{"compound": "YSc3InN5", "space_group": "Cm", "system": "-1.5% (010) biaxial strain", "method": "DFT (PBEsol)", "lattice constant a [Å]": 10.62, "lattice constant b [Å]": 3.283, "lattice constant c [Å]": 7.810, "density [g/cm³]": 5.729, "mean distance to the nearest neighbour [Å]": 2.224, "shortest distance from In to its first shell of neighbours [Å]": 2.228}
{"compound": "CrFePd6", "space_group": "I4mm", "system": "+0.75% uniaxial deformation along [110]", "method": "DFT (LDA)", "remark": "doubtful: the cells may be in different spin or electronic states, so their differences needn't come from the stated change", "lattice constant a [Å]": 3.799, "lattice constant c [Å]": 15.16, "density [g/cm³]": 11.33, "mean distance to the nearest neighbour [Å]": 2.669, "shortest distance from Fe to its first shell of neighbours [Å]": 2.660, "longest distance from Fe to its first shell of neighbours [Å]": 2.705}
{"compound": "α-CdSO4", "space_group": "Pmn21", "system": "-4.5% uniaxial strain along [001]", "method": "DFT (PBE)", "lattice constant a [Å]": 6.709, "lattice constant b [Å]": 4.864, "lattice constant c [Å]": 4.667, "density [g/cm³]": 4.546, "mean distance to the nearest neighbour [Å]": 1.620, "shortest distance from O to its first shell of neighbours [Å]": 1.486, "measured": "CdSO4 (Pmn21): a = 6.558, b = 4.698, c = 4.719 Å (diffraction, on the paper's own axes); unstrained CdSO4 (Pmn21): density = 4.691 g/cm³ (given as specific gravity)"}
{"compound": "Ti3CN2", "space_group": "Immm", "system": "-2.4% (001) biaxial strain", "method": "DFT (PBE)", "lattice constant a [Å]": 2.950, "lattice constant b [Å]": 4.167, "lattice constant c [Å]": 9.217, "density [g/cm³]": 5.382, "mean distance to the nearest neighbour [Å]": 2.084, "shortest distance from Ti to its first shell of neighbours [Å]": 2.083}